{"compound": "CdNi2Br6", "space_group": "P-31m", "method": "GW (G0W0@HSE06)", "theoretical energy band gap [eV]": 5.22}
{"compound": "C2CuU", "space_group": "P4/nmm", "method": "PBEsol", "mean atomic volume [Å³/atom]": 11.1}
{"compound": "Sb3Sc3TeY", "space_group": "Imma", "method": "PBEsol", "theoretical energy band gap [eV]": 0.00}
{"compound": "Mn3OsSi4Y2", "space_group": "P-4m2", "method": "LDA", "remark": "doubtful: it includes the strain energy of another functional's geometry", "ΔHf [eV per atom]": -0.65}
{"compound": "HgK2Rb3Sb2", "space_group": "R-3m", "method": "r2SCAN", "density [g/cm^3]": 3.833, "mean nearest-neighbour (NN) spacing [Å]": 3.399, "lattice parameter a [Å]": 6.134, "unit-cell edge length c [Å]": 31.06, "average of the 2 shortest interatomic distances from the Hg site [Å]": 2.864}
{"compound": "Co9InSn2", "space_group": "P4/mmm", "method": "PBEsol", "mean density of states in a window of roughly ±0.4 eV centred on EF [states/eV per atom]": 1.605, "spin polarization around the Fermi energy [%]": -71.51, "largest local magnetic moment (spin contribution) [Bohr magnetons]": 1.337}
{"compound": "C18H10S2", "space_group": "P21/c", "method": "HSE06+D3(BJ)", "ΔHf [eV per atom]": 0.01}
{"compound": "Au2Bi2NaRb3", "space_group": "Pm", "method": "r2SCAN", "remark": "doubtful", "mh* (harmonic average over directions) [m₀]": 1.478}
{"compound": "As3In5P2", "space_group": "I-4m2", "system": "+1.6% (110) biaxial strain", "method": "GFN1-xTB (tight binding)", "mean atomic volume [Å³/atom]": 27.7}
{"compound": "AlNb8", "space_group": "C2/m", "method": "SevenNet-0 (machine-learned potential)", "lowest zone-center optical phonon frequency (negative if imaginary) [cm^-1]": 59.75}
{"compound": "TiPt2Al", "space_group": "P4/mmm", "system": "on the lattice of TiCu2Al", "method": "r2SCAN", "mean nearest-neighbour (NN) spacing [Å]": 2.572, "average of the 13 shortest interatomic distances from the Pt site [Å]": 2.723}
{"compound": "Ni", "space_group": "Fm-3m", "system": "-1.5% uniaxial strain along [111]", "experiment": "unstrained Ni (Fm-3m): volume = 10.94 Å³/atom (diffraction)", "method": "MEAM (force field)", "mean atomic volume [Å³/atom]": 10.8}